Simulation summary

MoSe$_{2}$, sheet by GGA-PBE -> lowest optical-branch frequency at the BZ center (negative for an imaginary mode) 157.6 1/cm
Ge$_{3}$Si$_{5}$ (space group Cmm2), +1.6% strain applied along the [010] axis by GFN1-xTB (tight binding) -> E(ε) − E(0) 1.912 meV/atom, uniaxial stress (tension positive) 1.666 GPa
Ga$_{2}$Al$_{3}$Sb$_{5}$ (space group Cm), -1.5% biaxial strain parallel to (001) by GGA-PBE -> calculated E$_{gap}$ 0.66 eV
zinc-blende InP (space group F-43m) by GFN1-xTB (tight binding) -> average volume per atom 26.7 Å^3/atom; vs experimental value: volume = 25.03 Å³/atom (diffraction)
Co (space group Fm-3m) by GGA-PBEsol -> theoretical density 9.427 g/cm^3, ⟨d$_{NN}$⟩ 2.449 Å, lattice parameter along the a axis 3.463 Å, average of the 12 shortest interatomic distances from the Co site 2.449 Å; vs experimental value: density = 8.8 g/cm³ (fcc, 298 K), a = 3.544 Å (γ (β), face-centered cubic)
MgSc$_{2}$C$_{2}$ (space group P$\bar{6}$m2), -1% biaxial strain parallel to (0001) by MACE-MPA-0 (machine-learned potential) -> average volume per atom 14.9 Å^3/atom
Sr$_{2}$HfZrO$_{6}$ (space group Fm$\bar{3}$m) by GGA-PBE (remark: doubtful: it includes the strain energy of another functional's geometry) -> E − E(Pmna) 34.88 meV/atom
WSSe (space group P$\bar{6}$m2) by r2SCAN+D3(BJ) -> average volume per atom 19.2 Å^3/atom